r2SCAN meta-GGA run on CaLaAgS3 (Cmcm, no. 63) finished: cell volume per atom = 23.9 A^3/atom
r2SCAN meta-GGA run on Ti10VSb5 (I422, no. 97) finished: cell volume per atom = 18.2 A^3/atom
r2SCAN meta-GGA run on La2Pt3In5 (Cmc21, no. 36) finished: cell volume per atom = 22.8 A^3/atom
r2SCAN meta-GGA run on Zr4CoGa12 (Im-3m, no. 229) finished: cell volume per atom = 16.5 A^3/atom
r2SCAN meta-GGA run on BaAcMnN4 (P21/m) finished: cell volume per atom = 17.7 A^3/atom
r2SCAN meta-GGA run on Sc4Rh3Pd (P4/mmm, no. 123) finished: cell volume per atom = 16.9 A^3/atom
r2SCAN meta-GGA run on LiMoFeAl (F-43m, no. 216) finished: cell volume per atom = 12.3 A^3/atom
r2SCAN+U+rVV10 run on MnInPuCl6 (P-31c, no. 163) finished: cell volume per atom = 29.9 A^3/atom
r2SCAN meta-GGA run on Ba4Au (I41/amd) finished: cell volume per atom = 53.5 A^3/atom
r2SCAN+rVV10 run on C7H14INaO6 (C2221, no. 20) finished: cell volume per atom = 10.2 A^3/atom
r2SCAN+U run on LuCo2CmO6 (Pmc21) finished: cell volume per atom = 10.5 A^3/atom
r2SCAN meta-GGA run on Tb3Ru4Al12 (P63/mmc, no. 194) finished: cell volume per atom = 16.7 A^3/atom
r2SCAN+rVV10 run on Ba2BiAlTe5 (Cmc21, no. 36) finished: cell volume per atom = 36.0 A^3/atom
r2SCAN meta-GGA run on Sc2RhAl8 (P4/mmm, no. 123) finished: cell volume per atom = 17.0 A^3/atom
r2SCAN meta-GGA run on Ir2FeGa (I4/mmm) finished: cell volume per atom = 13.7 A^3/atom
r2SCAN meta-GGA run on NiRu3As8 (P2/m) finished: cell volume per atom = 16.7 A^3/atom
r2SCAN meta-GGA run on Y4MgAuZn2 (R-3m) finished: cell volume per atom = 23.8 A^3/atom
r2SCAN+rVV10 run on C13H10ClNO (P-1, no. 2) finished: cell volume per atom = 9.7 A^3/atom
r2SCAN meta-GGA run on Pd9AlSn2 (P4/mmm) finished: cell volume per atom = 15.5 A^3/atom
r2SCAN meta-GGA run on Li3PmTb2S6 (C2/m, no. 12) finished: cell volume per atom = 21.0 A^3/atom
r2SCAN meta-GGA run on Hf2CrFe3 (R-3m, no. 166) finished: cell volume per atom = 14.5 A^3/atom
r2SCAN+rVV10 run on SrCaNI (R3m, no. 160) finished: cell volume per atom = 24.4 A^3/atom
r2SCAN meta-GGA run on UCu2As2 (P-3m1) finished: cell volume per atom = 18.8 A^3/atom
r2SCAN meta-GGA run on Ca2Ir2Pt (Immm, no. 71) finished: cell volume per atom = 20.7 A^3/atom
r2SCAN+U run on Rb4CuCo2O7 (P-1, no. 2) finished: cell volume per atom = 19.5 A^3/atom
r2SCAN meta-GGA run on Ba4AgGe (C2/c, no. 15) finished: cell volume per atom = 43.6 A^3/atom
r2SCAN+rVV10 run on Ba3Ge2Sb2 (Immm, no. 71) finished: cell volume per atom = 35.0 A^3/atom
r2SCAN meta-GGA run on Ca2PdIn6 (P-3m1, no. 164) finished: cell volume per atom = 24.9 A^3/atom
r2SCAN+U run on Na2FePdO4 (P2/m, no. 10) finished: cell volume per atom = 11.0 A^3/atom
r2SCAN meta-GGA run on Sc2Mg2IrIn6 (P4/mmm, no. 123) finished: cell volume per atom = 21.7 A^3/atom
r2SCAN meta-GGA run on ZrRh4Zn2Ge (P4/mmm, no. 123) finished: cell volume per atom = 14.3 A^3/atom
r2SCAN+rVV10 run on C6H18AsO6P3S6 (P-1) finished: cell volume per atom = 12.4 A^3/atom [measured: volume 13.52 Å³/atom (296 K, diffraction)]